Simulation summary

| compound | symmetry | case | theory | remark | result | observed |
|---|---|---|---|---|---|---|
| Ta-Mo compound Ta6Mo | C2/m, monoclinic | (001) surface, 7.2 Å film | RPBE | - | electronic density of states near the Fermi level (within about 0.2 eV) 1.026 states/eV per atom | - |
| gallium indium oxide GaInO3 | R-3, rhombohedral | - | revPBE | doubtful: it includes the strain energy of another functional's geometry | enthalpy of formation -1.50 eV atom⁻¹ | - |
| rocksalt MgS (001) | - | 12.9 Å film | HSE06@PBE | - | calculated E_g 3.81 eV | - |
| niobium oxide NbO2 | C2/m, monoclinic | - | r2SCAN meta-GGA | - | a 13.20 angstrom; cell parameter along the b axis 3.867 angstrom; c-axis lattice parameter 6.838 angstrom; ρ_calc 5.111 g cm⁻³; average nearest-neighbour interatomic distance 1.928 angstrom; angle β between the conventional lattice vectors a and c 111.5 ° | NbO2 (I41/a): density 5.9 g/cm³ (X-ray) |
| perovskite MgGeO3 | - | - | DFT (PBEsol) | - | volume 9.2 Å³/atom | MgGeO3 (C2/c): volume 10.88 Å³/atom (293 K, diffraction) |
| Pd2Au | Immm | neutral Pd-on-Au antisite, 27-atom cell, Au-rich | PET-MAD-S 1.6 (machine-learned potential) | - | E_form 0.32 eV | - |
| Mg2SnSiN4 | I-4 | neutral Si vacancy, 32-atom cell | DFT (PBE) | - | net spin magnetic moment per cell 4.002 μB | - |
| Sc2AlN3 | P2/m | neutral Al-on-Sc antisite (site 2 of 3), 24-atom cell, from the pure elements | DFT (PBE) | - | E_form 1.58 eV | - |
| β-SrSi2 | I41/amd | (100) surface, 6.6 Å film | rev-vdW-DF2 | doubtful | electronic density of states near the Fermi level (within about 0.2 eV) 0.498 states/eV per atom | - |
| barium strontium titanium oxide BaSrTi2O6 | R3m, rhombohedral | neutral V_Ti defect (site 1 of 2), 40-atom cell, from the pure elements | r2SCAN meta-GGA | - | E_form 16.00 eV | - |
| Al3BN4 | - | isolated sheet | HSEsol | - | calculated E_g 4.09 eV | - |
| tungsten tantalum molybdenum selenide W2TaMoSe8 | - | isolated sheet | DFT (PBEsol) | - | calculated E_g 0.00 eV | - |
| hafnium sulfide Hf2S | P6_3/mmc, hexagonal | neutral V_Hf defect, 24-atom cell, Hf-rich | PET-OMAD-S (machine-learned potential) | - | E_form 2.74 eV | - |
| lanthanum yttrium lutetium oxide LaY2LuO6 | P3m1, trigonal | (11-20) surface, 5.5 Å film | r2SCAN meta-GGA | doubtful: it includes the strain energy of another functional's geometry | surface energy per unit area 1.41 J m-2 | - |
| beta-Sn | I41/amd | - | DFT-LDA | - | volume 26.2 Å³/atom | volume 27.06 Å³/atom (298 K, diffraction) |
| niobium oxide Nb2O5 | Pmmn, orthorhombic | (010) surface, 12.9 Å film | DFT (PBE) | - | ionization energy 5.89 eV | Nb2O5 (phase not stated): ionisation energy 7.79 eV |
| NaGe2N3 (110) | Cmc2_1, orthorhombic | 10.1 Å film | HSE06@PBE | - | calculated minimum direct band gap 3.355 eV | - |
| tungsten molybdenum sulfide WMo3S8 | P-6m2, hexagonal | - | SevenNet-0+D3(BJ) (machine-learned potential) | - | VRH shear modulus G 32.93 GPa; Young's modulus (Voigt–Reuss–Hill average) 86.08 GPa; c11 210.4 GPa; c12 109.6 GPa; c13 17.70 GPa; c33 79.83 GPa | - |
| In6Se5S | Cm, monoclinic | isolated sheet, 2 layers | DFT-LDA | - | E_vac − E_CBM 4.75 eV | - |
| platinum palladium germanide PtPdGe2 | Pmn2_1, orthorhombic | (100) surface, 7.4 Å film | r2SCAN meta-GGA | doubtful: it includes the strain energy of another functional's geometry | surface energy per unit area 1.26 J m-2 | - |
| kappa-phase Hf9W4S | - | - | DFT (PBEsol) | - | electronic density of states near the Fermi level (within about 0.4 eV) 0.827 states/eV per atom | - |
| calcium tin telluride CaSnTe2 | P4/mmm, tetragonal | - | DFT (PBE) | - | VRH shear modulus G 22.36 GPa; Young's modulus (Voigt–Reuss–Hill average) 56.31 GPa; ν_VRH 0.259; polycrystalline longitudinal sound velocity 3.632 km/s; transverse sound velocity v_t of the polycrystalline aggregate 2.071 km/s; Debye characteristic temperature from elastic data 213.7 K | - |
| Sn3S5Se | Cm, monoclinic | - | GLLB-SC | doubtful | m_e* 0.40 m₀ | - |
| BiInSe2Te | R3m, rhombohedral | isolated sheet, 2 layers | PBE+D3(BJ) | - | cleaving energy 0.41 J m-2 | - |